First-principles data

Task: estimate the r2SCAN0 result for ZrSe₂ (zirconium(IV) selenide) (No. 137).
Answer: computed lowest direct bandgap 2.135 eV
In experiments on ZrSe2 (P-3m1), the smallest direct gap is 1.61 eV.

Task: estimate the LDA result for W₃MoSe₅Te₃ (No. 156).
Answer: computed lowest direct bandgap 0.647 eV

Q: What does PBEsol+D3(BJ) give for Ga2AlAs3 (I-4m2) (+2% biaxial strain in the (001) plane)?
A: The computed lowest direct bandgap is 0.709 eV.

Q: What does HSEsol give for NaCdP (No. 186)?
A: The computed lowest direct bandgap is 0.769 eV.

Task: estimate the SCAN result for SnGeSSe (No. 160).
Answer: computed lowest direct bandgap 0.409 eV

Task: estimate the r2SCAN+D4 result for ordered AlP₀.₂As₀.₈ (No. 82) ((001)-plane biaxial strain: -4.5%).
Answer: computed lowest direct bandgap 1.706 eV

Q: What does RPBE give for Sc₂YAlO₆ (No. 146) (at the lattice parameters of Sc₂InAlO₆)?
A: The computed lowest direct bandgap is 4.481 eV.

Q: What does B3LYP give for cinnabar-phase cadmium(II) telluride (remark: doubtful: the step to a band edge, which was taken from another method's bands, may not hold here)?
A: The computed lowest direct bandgap is 1.150 eV.
As measured, CdTe (F-43m) has a band gap of 1.4 eV (p-type electrode).

Q: What does PBE0@PBE give for ordered Cd₀.₅Zn₀.₅Te (No. 156)?
A: The computed lowest direct bandgap is 2.274 eV.

Task: estimate the PBEsol+D3 result for Sn2GeSiO8 (I-4) (+1.5% biaxial strain in the (100) plane).
Answer: computed lowest direct bandgap 1.263 eV

Task: estimate the HSE result for stannite Cu2CdSiTe4 (I-42m) (at 8 GPa).
Answer: computed lowest direct bandgap 1.557 eV

Task: estimate the HSE result for InYN₂ (No. 160).
Answer: computed lowest direct bandgap 1.745 eV

Task: estimate the GGA-PBEsol result for Ca₃BN₃ (No. 123).
Answer: computed lowest direct bandgap 0.517 eV

Task: estimate the GW (G0W0@PBE) result for perovskite KZnF3 (Pm-3m) (+1% uniaxial strain along [001]).
Answer: computed lowest direct bandgap 8.851 eV

Q: What does HSE give for ordered AlAs₀.₅Sb₀.₅ (No. 115) (+2% biaxial strain parallel to (001), zero out-of-plane strain)?
A: The computed lowest direct bandgap is 1.314 eV.

Task: estimate the GGA-PBEsol result for ordered Sc₂Se₁.₅Te₁.₅ (No. 5).
Answer: computed lowest direct bandgap 0.748 eV